Simulation summary

Cd<sub>5</sub>SSe<sub>4</sub> in R3m, no. 160 by Stillinger-Weber (force field) → cell volume per atom 27 Å^3/atom
tin(II) selenide, two-dimensional (2D) nanosheet, -2% in-plane biaxial strain by PET-OMat-S (machine-learned potential) → strain-induced change in total energy 6.932 meV per atom, mean in-plane stress (σ<sub>xx</sub> + σ<sub>yy</sub>)/2 (negative in compression) -1.243 N/m
PdNi in Pm-3m, no. 221 by r2SCAN → cell volume per atom 13 Å^3/atom
HfSnS4 in P-4m2 by vdW-DF (remark: doubtful) → average DOS within approximately ±0.2 eV of the Fermi level 0.131 states/eV per atom
WSnK<sub>2</sub>O<sub>6</sub> in Fm-3m, no. 225 by LAK (remark: doubtful) → hole conductivity effective mass (directional harmonic mean) 1.455 m_e
PbNi<sub>2</sub>LaSi in I4mm, no. 107 by PET-OMat-S (machine-learned potential) → lowest zone-center optical phonon frequency (negative if imaginary) -34.99 cm⁻¹
In<sub>4</sub>PAs<sub>2</sub>Sb in Cm, no. 8 by GFN1-xTB (tight binding) (remark: without LO-TO splitting) → top zone-centre optical mode 331 cm⁻¹
PbSnSSe in R3m, -2% biaxial strain in the (0001) plane by optB88-vdW → cell volume per atom 28 Å^3/atom
Zr<sub>3</sub>HfO<sub>8</sub> in C2/m, no. 12, at 8 GPa by r2SCAN (remark: doubtful) → hole conductivity effective mass (directional harmonic mean) 0.703 m_e
CoMgF<sub>4</sub> in Cmmm, no. 65 by mBJ → maximum spin magnetic moment on a single atom 2.860 μ_B
HfSiN<sub>2</sub>O in Cc, no. 9 by revPBE (remark: doubtful: it includes the strain energy of another functional's geometry) → formation energy from the elements -1.6 eV/atom
ZnFe<sub>2</sub>YP<sub>3</sub> in Cmcm, no. 63 by PBE → formation energy from the elements -0.5 eV/atom
Ni<sub>2</sub>Fe in I4/mmm, no. 139 by r2SCAN → average DOS within approximately ±0.2 eV of the Fermi level 0.631 states/eV per atom, mean Fermi speed 4.736 10⁵ m/s, degree of spin polarisation around E<sub>F</sub> -57.13 %, maximum spin magnetic moment on a single atom 2.973 μ_B
wurtzite boron nitride, +3% biaxial strain parallel to (0001) by PBE → cell volume per atom 6 Å^3/atom; vs lab value: unstrained BN (F-43m): volume 5.91 Å³/atom (diffraction)
zinc-blende AlP in F-43m, +2.4% uniaxial strain along [110] by LDA → cell volume per atom 20 Å^3/atom
t-hafnium dioxide, at 15 GPa by r2SCAN → cell volume per atom 10 Å^3/atom; vs lab value: HfO2 (P21/c) at ambient pressure: volume 11.53 Å³/atom (diffraction)